First-principles data

Within HSE06, Ru2CoAl4 (space group R-3m) is found to have a DOS near EF (about ±0.2 eV) of 0.281 states/eV per atom, a Hill shear modulus of 76.59 GPa, an E_Hill of 200.0 GPa, a C11 of 288.0 GPa, a C12 of 125.6 GPa and a C13 of 105.0 GPa.
L12 ErPt3 was studied in PET-OMat-S (machine-learned potential), where its mean atomic volume equals 17.2 Å3/atom. When it is measured, the volume is 16.63 Å³/atom (diffraction).
TaNbWMo (space group P4_222) was studied in r2SCAN, where its density equals 13.74 g cm⁻³, its average nearest-neighbor distance equals 2.788 Å, its unit-cell edge length a equals 6.444 Å and its lattice parameter c equals 6.443 Å. Measurements on TaNbWMo (bcc, Im-3m) find a density of 13.75 g/cm³ (as-cast, near-equiatomic).
C4H6N2S2Sn (space group Pmmn) (at 3 GPa) was studied in r2SCAN+rVV10+SOC, where its calculated direct gap Eg,dir equals 3.873 eV.
FeCoAs (space group P-62m) was studied in SevenNet-0 (machine-learned potential), where its Hill shear modulus equals 29.34 GPa, its E_Hill equals 79.92 GPa, its C11 equals 141.6 GPa, its C12 equals 86.10 GPa, its C13 equals 70.72 GPa and its C33 equals 132.7 GPa.
CaO4 (space group C2/c) was studied in SevenNet-l3i5 (machine-learned potential) (remark: doubtful: it relaxed to a cell whose proportions differ from the given one's by over 8%), where its softest optical mode frequency at q = 0 (negative if unstable) equals 105.3 cm⁻¹.
In4GaN5 (space group I-4) (+2.4% biaxial strain in the (001) plane) was studied in r2SCAN, where its strain energy Es equals 7.869 meV atom⁻¹ and its mean in-plane stress σ∥ (positive = tensile) equals 3.478 GPa.
Within HSE06+D3, Sn2PtS3Se3 (space group P3m1) (-0.5% uniaxial strain along [1-100]) is found to have a ⟨ε⊥⟩ of 0.167 %.
Within PBEsol+U, CsRbMnCl4Br2 (space group I-4m2) is found to have a maximum spin magnetic moment on a single atom of 3.578 Bohr magnetons.
YbLa2O4I (space group P4/mmm) (+3% biaxial strain in the (001) plane) was studied in HSE06, where its unit-cell edge length a equals 4.129 Å, its lattice parameter c equals 9.525 Å, its density equals 6.564 g cm⁻³, its average nearest-neighbor distance equals 2.500 Å, its distance from iodine to the closest atom in its first coordination shell equals 3.814 Å and its distance from iodine to the furthest atom in its first coordination sphere equals 4.129 Å.
Zr2CuAu3 (space group P4mm) was studied in r2SCAN, where its mean atomic volume equals 18.0 Å3/atom.
Within PBEsol, In3Al3PSb5 (space group Pmm2) (on the lattice of In3Ga3PSb5) is found to have an average nearest-neighbor distance of 2.846 Å and a mean first-shell distance at the Al site of 2.952 Å.
RbLi3S2 (space group C2/m) (+2.25% biaxial strain in the (100) plane) was studied in PET-MAD-S 1.6 (machine-learned potential), where its mean atomic volume equals 21.4 Å3/atom.
Zr2PtS6 (space group P-31m) was studied in r2SCAN+D3(BJ), where its mean atomic volume equals 21.8 Å3/atom.
Within RPA@r2SCAN, Cr2Os (space group Fd-3m) is found to have a formation enthalpy of 0.06 eV/atom.
MnRuGe (space group P6_3/mmc) was studied in r2SCAN (remark: doubtful; without LO-TO splitting), where its top zone-centre optical mode equals 285 cm⁻¹.
Within PET-OMat-S+D3(BJ) (machine-learned potential), SnSi3Bi4S4 (space group P1) is found to have a mean atomic volume of 27.1 Å3/atom.
Within PBEsol, FePdS2 (space group P-6m2) (at 16 GPa) (remark: doubtful) is found to have a magnetic moment per atom of 0.14 μB per atom.
Within HSE06, Mg3RuAu2 (space group P4/mmm) is found to have a calculated band gap Eg of 0.00 eV.
Within r2SCAN, TiCoPtAl (space group P4222) is found to have a mean atomic volume of 13.7 Å3/atom.
Within r2SCAN, Hg2SnSiP4 (space group I-4) is found to have a mean atomic volume of 23.2 Å3/atom.
GaAlBi2 (space group Pmm2) was studied in r2SCAN, where its density equals 6.646 g cm⁻³, its average nearest-neighbor distance equals 2.753 Å, its unit-cell edge length a equals 4.508 Å, its length of lattice vector b equals 4.509 Å, its lattice parameter c equals 18.98 Å and its Bi-site bond length averaged over the 4 nearest neighbours equals 2.754 Å.
Within r2SCAN+rVV10, zirconium trisulfide (ZrS3) (space group P2_1/m) (-1.5% uniaxial strain along [001]) is found to have an electron effective mass m* of 0.76 m_e.
Sr4Pd2Au (space group R-3m) (R-3m order with 50% unlike pairs) was studied in PET-OMat-S (machine-learned potential), where its formation enthalpy equals -0.56 eV/atom.